Simulation summary

With HSE06+D3, we obtain for ordered Ga$_{0.5}$Al$_{0.5}$Te (P$\bar{6}$m2, #187) a calculated E$_{gap}$ of 1.29 eV.
With r2SCAN, we obtain for SnGaBa2P (No. 11) a volume per atom of 35.0 A^3/atom.
With LDA, we obtain for AlH3 (R-3c) a volume per atom of 7.7 A^3/atom. In experiments on AlH3 (Pnnm), the volume is 9.52 Å³/atom (293 K, diffraction).
With r2SCAN, we obtain for Fe$_2$Co$_9$Pd intermetallic (P3m1, #156) (+1% uniaxial deformation along [0001]) a net magnetization of 1.77 μB/atom.
Calculations on Sr3As2 (R-3c) with PET-OMat-S (machine-learned potential) yield a lowest ω$_{opt}$(Γ) (< 0 if imaginary) of 69.91 1/cm.
With WC, we obtain for Mn$_2$RuSn intermetallic (F$\bar{4}$3m, #216) (↑↓↑↓ spin order) a density of electronic states g(E) within roughly 0.4 eV on either side of the Fermi level of 1.002 states/eV per atom, a largest atomic spin magnetic moment of 3.378 Bohr magnetons and an energy difference ΔE with respect to the FM-initialised solution of -93.97 meV per Mn atom.
Calculations on Pt$_2$CuAl intermetallic (P2/m, #10) with LDA yield a volume per atom of 13.7 A^3/atom.
With SOGGA, we obtain for gold sulfide (Au$_4$S$_3$) (I4$_1$/amd, #141) a density of electronic states g(E) within roughly 0.4 eV on either side of the Fermi level of 0.424 states/eV per atom.
Calculations on potassium barium iridium oxide (K$_2$BaIrO$_5$) (Immm, #71) with CHGNet 0.3.0 (machine-learned potential) yield a volume per atom of 16.7 A^3/atom.
With PBEsol, we obtain for VMnPd$_6$ intermetallic (P4/mmm, #123) a bulk modulus of 201 GPa.
With PET-OMat-S (machine-learned potential), we obtain for CoCuAgAl$_3$ intermetallic (I4/mmm, #139) a bulk modulus of 123 GPa.
Calculations on Ti2Nb2MoNi (P4mm) (+3% biaxial strain in the (110) plane) with SevenNet-l3i5 (machine-learned potential) yield an E(ε) − E(0) of 9.638 meV/atom and a mean biaxial stress (tension positive) of 2.911 GPa.